{"formula": "D022 tantalum trialuminide", "xc": "EAM (force field)", "volume [Å³ per atom]": 17, "experimental value": "volume = 15.75 Å³/atom (293 K, diffraction)"}
{"formula": "stannite-type copper cadmium tin selenide", "case": "at a pressure of 2 GPa", "xc": "r2SCAN", "volume [Å³ per atom]": 24, "experimental value": "Cu2CdSnSe4 (I-42m) at ambient pressure: volume = 24.26 Å³/atom (diffraction)"}
{"formula": "MgInTe2I", "sg": "P2/m", "xc": "PET-OMAD-S (machine-learned potential)", "volume [Å³ per atom]": 31}
{"formula": "Ge5Si3", "sg": "P3m1", "case": "at 0.5 GPa", "xc": "Tersoff (force field)", "volume [Å³ per atom]": 21}